{"compound": "In1 Mg1 Ni2", "space_group": "P6_3/mmc, #194", "method": "PET-OMat-S (machine-learned potential)", "bulk modulus [GPa]": 101}
{"compound": "Au3 Sr1 Zn2", "space_group": "P6/mmm, #191", "method": "r²SCAN", "atomic volume [Å³/atom]": 20.1}
{"compound": "Ba1 Se6 W2", "space_group": "C2/m, #12", "method": "LDA", "calculated energy gap [eV]": 0.40}
{"compound": "Hg4 Mg1 Se4 Te1", "space_group": "I-4m2, #119", "method": "WC", "remark": "without LO-TO splitting", "ω_max(Γ) [cm^-1]": 279}
{"compound": "Na2 S3 Se1 Si1 Sr1", "space_group": "Cm, #8", "method": "r²SCAN", "atomic volume [Å³/atom]": 23.1}
{"compound": "Cs2 K1 Na3 Rb2 S4", "space_group": "Fmm2, #42", "method": "r²SCAN", "mean high-frequency relative permittivity": 3.398, "isotropically averaged refractive index n(λ → ∞)": 1.843}
{"compound": "Rb2CaF4", "space_group": "I4/mmm", "method": "LDA", "mean high-frequency relative permittivity": 2.138, "isotropically averaged refractive index n(λ → ∞)": 1.462, "signed birefringence (n_ε − n_ω)": 0.006}
{"compound": "Hf1 In1 Nb3 Pt1", "space_group": "P1, #1", "method": "HSE12s", "calculated energy gap [eV]": 0.00}
{"compound": "MnSiO3", "space_group": "R-3", "system": "-0.8% biaxial strain in the (0001) plane", "method": "HSE06", "remark": "without LO-TO splitting", "ω_max(Γ) [cm^-1]": 809}
{"compound": "Pb4 Se1 Te3", "space_group": "Pmmm, #47", "method": "PBEsol", "remark": "without LO-TO splitting", "ω_max(Γ) [cm^-1]": 114}
{"compound": "SrSnO3 (strontium stannate)", "space_group": "R-3, #148", "method": "HSE06", "calculated energy gap [eV]": 4.47, "measured": "SrSnO3 (Pnma): band gap = 4.1 eV"}
{"compound": "WO3", "space_group": "Pm-3m", "method": "SevenNet-l3i5 (machine-learned potential)", "minimum optical phonon frequency ω_min at the Γ point (imaginary modes negative) [cm^-1]": -107.1}
{"compound": "Ni2STe", "space_group": "P-4m2", "system": "on the lattice of Cu2STe", "method": "r2SCAN-L", "mean density of states in a window of roughly ±0.2 eV centred on E_F [states/eV per atom]": 1.270, "Fermi velocity averaged over the Fermi surface [10⁵ m/s]": 3.253}
{"compound": "Li2 Mg1 Se4 Si1", "space_group": "Pmn2_1, #31", "method": "r²SCAN", "calculated energy gap [eV]": 3.00}
{"compound": "Al1 Li2 Se4 Tl1", "space_group": "I-4, #82", "system": "ε_biax = -3% in the (001) plane, all other strains zero", "method": "DD-PBE0", "calculated minimum direct band gap [eV]": 2.592}
{"compound": "Pb2 S2 Sn1 Te1", "space_group": "P-3m1, #164", "method": "r²SCAN", "remark": "doubtful", "harmonic average of the effective mass of holes over crystal directions [m0]": 0.106}
{"compound": "Br2 Cl1 Cs3 H3 Rb3", "space_group": "Cm, #8", "method": "PET-MAD-S 1.6 (machine-learned potential)", "transverse acoustic velocity v_T in polycrystalline form [km s⁻¹]": 1.460, "elastic Debye temperature θ_D [K]": 145.4}
{"compound": "Be2 Bi3 P1 Si2", "space_group": "C2, #5", "method": "r2SCAN+D4", "harmonic average of the effective mass of holes over crystal directions [m0]": 0.150}
{"compound": "CuAgGa2O4", "space_group": "P2/m", "method": "r²SCAN", "transverse acoustic velocity v_T in polycrystalline form [km s⁻¹]": 2.918, "elastic Debye temperature θ_D [K]": 432.4}
{"compound": "Cd1 O6 Ra2 Se1", "space_group": "Fm-3m, #225", "method": "HSE06", "bulk modulus [GPa]": 121}
{"compound": "WZ aluminum arsenide", "system": "external pressure of 2 GPa", "method": "HSE03", "atomic volume [Å³/atom]": 22.3, "measured": "AlAs (F-43m) at ambient pressure: volume = 22.67 Å³/atom (diffraction)"}
{"compound": "Al1 Ga1 N1 P1", "space_group": "Cc, #9", "method": "HSE06", "E_form [eV atom⁻¹]": -0.68}
{"compound": "BaAg2SeTe", "space_group": "P3m1", "method": "TASK", "CBM effective mass [m0]": 0.22}
{"compound": "FeSi2", "space_group": "P4/mmm", "system": "+1% uniaxial strain along [001]", "method": "PET-OMat-S (machine-learned potential)", "atomic volume [Å³/atom]": 12.6, "measured": "unstrained FeSi2 (P4/mmm): volume = 12.88 Å³/atom (diffraction)"}